Calculated properties

| Crystal | Space group | System | Theory | Result | experimental value |
|---|---|---|---|---|---|
| scheelite-type ScVO₄ | I4₁/a, No. 88 | - | vdW-DF | calculated band gap 2.54 eV | ScVO4 (I41/amd): optical gap = 3.49 eV (77 K, lowest band of the luminescence excitation spectrum) |
| HfTiCu | I4mm, No. 107 | (1 1 0) face, thickness t = 4.3 Å | AM05 | electron work function 3.31 eV | - |